Calculated properties

LaAgMgIn4 (P4/mmm) was studied in HSE12s, where its softest optical mode frequency at q = 0 (negative if unstable) equals 56.79 1/cm.
Within HSE06, K2PtP2 (Cmcm) is found to have a computed VBM–CBM gap of 1.5 eV.
Within SG4, TlAl3P4 (P3m1, #156) is found to have a heat of formation of -0.3 eV per atom.
Al6NP5 (P3m1, #156) was studied in PBEsol, where its softest optical mode frequency at q = 0 (negative if unstable) equals 61.57 1/cm.
CsKSb2SSe3 (P1) (-2.25% biaxial strain in the (001) plane) was studied in PBEsol, where its softest optical mode frequency at q = 0 (negative if unstable) equals 26.26 1/cm, its ⟨ε∞⟩ equals 6.144 and its long-wavelength refractive index n∞ averaged over polarisation directions equals 2.479.
Y4HfZr3Sb4 (C2/m) was studied in GAM, where its DOS within ~0.4 eV of EF equals 0.918 states/eV per atom and its alloy formation enthalpy from the I4/mmm parent compounds YZrSb and YHfSb equals -1.122 meV per atom.
NbMo2In9 (Fmmm, #69) was studied in r²SCAN+D3(BJ)-ATM, where its DOS within ~0.4 eV of EF equals 0.260 states/eV per atom, its degree of spin polarisation around EF equals 30.95 % and its largest local spin magnetic moment μ_spin equals 1.028 μB.
Within rVV10, Ge3Ga3Sb3SeS2 (P31m) (+2% uniaxial strain along [11-20], other dimensions held) is found to have a softest optical mode frequency at q = 0 (negative if unstable) of 50.24 1/cm.
Within r²SCAN+D3(BJ)-ATM+SOC, VRh2Ir (Ama2, #40) is found to have a heat of formation of -0.5 eV per atom.
Within HSE12, MgScAu2 (P4/mmm, #123) is found to have a computed VBM–CBM gap of 0.0 eV.
Within r²SCAN+D3(BJ), LiAgGa2Se4 (I-42m, #121) is found to have an average electron effective mass of 0.17 m_0.
Within PET-OMat-S (machine-learned potential), In6NP5 (Pmm2, #25) is found to have a heat of formation of -0.1 eV per atom.
SrCu2 (P6/mmm, #191) (constrained to the SrZn2 lattice) was studied in LDA (remark: without LO-TO splitting), where its maximum zone-center phonon frequency (no LO-TO splitting) equals 132 1/cm.
Ti4PdHg (P4/mmm, #123) was studied in HSE06, where its computed VBM–CBM gap equals 0.0 eV.
InSbSSe2 (P3m1) (+4.5% shear strain between [11-20] and [1-100]) was studied in r²SCAN+D3(BJ) (remark: without LO-TO splitting), where its maximum zone-center phonon frequency (no LO-TO splitting) equals 240 1/cm.
Cu2Sb-type MnAlGe (P4/nmm) (+2% biaxial strain in the (110) plane, other dimensions held) was studied in rev-vdW-DF2, where its DOS within ~0.2 eV of EF equals 0.602 states/eV per atom, its degree of spin polarisation around EF equals -18.56 %, its largest local spin magnetic moment μ_spin equals 2.004 μB, its strain energy equals 10.37 meV per atom and its average in-plane stress (tensile positive) equals 5.280 GPa. As measured, unstrained MnAlGe (P4/nmm) has an ordered moment of 1.4 μB (powder, for Mn, neutron diffraction).